First-principles data

When Cu7Si (No. 71) is calculated with r2SCAN+rVV10, the volume is 11.4 Å³ per atom.

When V6CrMo4In (No. 44) is calculated with DFT-HSE06, the volume is 14.2 Å³ per atom.

We ran DFT-PBEsol on Pb5GeSe6 (P-62m) and found that its volume is 27.3 Å³ per atom.

When MoPd3Rh5 (No. 44) is calculated with MACE-MPA-0 (machine-learned potential), the volume is 14.7 Å³ per atom.

In experiments on NiSbS (P213), the volume is 17.41 Å³/atom (diffraction). We ran PET-OMat-S (machine-learned potential) on ullmannite (nickel antimony sulfide) and found that its volume is 17.5 Å³ per atom.

In experiments on SrO (Fm-3m), the volume is 17.19 Å³/atom (298 K, diffraction). We ran DFT-HSE06 on SrO (strontia) (No. 136) (remark: doubtful: two programs disagree under PBEsol) and found that its volume is 22.7 Å³ per atom.

Measurements on MgCuAs (P4/nmm) find a volume of 16.31 Å³/atom (diffraction). When MgCuAs (No. 186) is calculated with PET-OMat-S (machine-learned potential), the volume is 16.8 Å³ per atom.

Experiment gives MgTiO3 (R-3) a volume of 10.25 Å³/atom (diffraction). When LiNbO3-type magnesium metatitanate is calculated with LDA+U, the volume is 10.1 Å³ per atom.

When InGa2P3 (No. 5) is calculated with DFT-PBEsol, the volume is 21.7 Å³ per atom.

When ordered Ta0.5Nb0.5WMo2 (No. 10) is calculated with DFT-r2SCAN, the volume is 16.2 Å³ per atom.

We ran r2SCAN+D3(BJ) on Sn6AsP2Se6 (No. 12) and found that its volume is 24.7 Å³ per atom.

Experimentally, KNa2 (P63/mmc) has a volume of 49.76 Å³/atom (diffraction). We ran PET-OMAD-S (machine-learned potential) on C14 Laves phase KNa2 and found that its volume is 46.7 Å³ per atom.

We ran DFT-PBEsol on SrCa2PdAl3Ge2 (No. 38) and found that its volume is 20.8 Å³ per atom.

When HfSnS2Se2 (No. 10) is calculated with r2SCAN+D3(BJ), the volume is 24.5 Å³ per atom.

As measured, YS (Fm-3m) has a volume of 20.65 Å³/atom (diffraction). We ran DFT (LDA) on rock-salt YS (Fm-3m) and found that its volume is 19.9 Å³ per atom.

When ordered Li2Te0.25S0.75 (No. 221) is calculated with DFT-PBEsol, the volume is 16.8 Å³ per atom.

When BaCuGa2 (No. 63) is calculated with DFT-HSE06, the volume is 23.3 Å³ per atom.

When Li2ScSbS4 (No. 10) is calculated with DFT-PBEsol, the volume is 18.6 Å³ per atom.

When NiHf (No. 157) is calculated with DFT-r2SCAN, the volume is 15.7 Å³ per atom.

We ran DFT-r2SCAN on Na2SrCoO4 (No. 82) and found that its volume is 13.2 Å³ per atom.

We ran DFT-PBEsol on ordered Co2AlSi0.5Ge1.5 (No. 8) and found that its volume is 12.9 Å³ per atom.

When Zr4C2PSe (No. 187) is calculated with DFT-PBEsol, the volume is 15.7 Å³ per atom.

When ordered Cd0.25Hg0.75Se (No. 121) is calculated with DFT-PBEsol, the volume is 28.8 Å³ per atom.

When Y2Fe2In (No. 10) is calculated with r2SCAN+rVV10, the volume is 20.5 Å³ per atom.

We ran r2SCAN+SOC on AgCu2Zn3 (No. 123) and found that its volume is 13.5 Å³ per atom.

When Ti4Co16Cu3Ni (P-43m) is calculated with DFT-PBEsol, the volume is 11.5 Å³ per atom.

When PtPb2 (No. 140) is calculated with DFT-PBEsol, the volume is 23.2 Å³ per atom.

We ran EAM (force field) on Co4PdNi (Amm2) and found that its volume is 11.8 Å³ per atom.

When Mn (I-43m) is measured, the volume is 12.21 Å³/atom (298 K, diffraction). We ran PET-MAD-S 1.6 (machine-learned potential) on Mn (manganese metal) (No. 194) and found that its volume is 10.5 Å³ per atom.

We ran rVV10 on MnSeTe (P3m1) and found that its volume is 24.0 Å³ per atom.

We ran MACE-MPA-0 (machine-learned potential) on Cs2AgAuBr2Cl4 (No. 69) and found that its volume is 33.7 Å³ per atom.

We ran DFT-PBEsol on La4Ag3AuSi4 (No. 44) and found that its volume is 22.7 Å³ per atom.